{"compound": "wurtzite HgS", "space_group": "P63mc", "experiment": "HgS (F-43m): volume 25.05 Å³/atom (diffraction)", "method": "Stillinger-Weber (force field)", "V/N [Å^3/atom]": 25.1}
{"compound": "alpha-GeSe", "space_group": "Pnma", "experiment": "volume 22.57 Å³/atom (diffraction)", "method": "rev-vdW-DF2", "V/N [Å^3/atom]": 23.6}